We ran MACE-MPA-0 (machine-learned potential) on SnGe2N4 in No. 11 (-1% biaxial strain in the (100) plane) and found that its E(ε) − E(0) is 2.218 meV atom⁻¹ and its direction-averaged in-plane stress σip (positive for tension) is -2.531 GPa.

We ran LDA on Pd2Cu3 in No. 123 and found that its cell volume per atom is 12.3 Å³ per atom.

We ran PBE on FeCoPtNi in Pmmm (-0.75% biaxial strain in the (001) plane) and found that its maximum distance from Ni to its first-shell neighbors is 2.615 Å and its relative change in the (001) interplanar spacing is 0.700 %.

We ran HSE06@PBE on Sn3Ge3N8 in No. 174 (+2% biaxial strain in the (0001) plane) and found that its calculated bandgap energy is 1.41 eV.

When Mo2CoPdSi2 in No. 166 is calculated with r2SCAN, the N(E) within ~0.2 eV of EF is 0.601 states/eV per atom.

We ran PBE on Ba2PbSnO6 in Fm-3m (on the lattice of Ba2TiSnO6) and found that its mean NN distance is 2.200 Å and its Pb-site bond length averaged over the 6 nearest neighbours is 2.097 Å.

When rhombohedral BaTiO3 (-2% biaxial strain in the (0001) plane) is calculated with rigid-ion Morse (force field) (remark: doubtful), the cell volume per atom is 12.4 Å³ per atom. Experiment gives unstrained BaTiO3 (R3m) a volume of 12.84 Å³/atom (diffraction).

We ran LDA on VNbTa2Si2 in No. 38 (at 6 GPa) and found that its cell volume per atom is 14.6 Å³ per atom.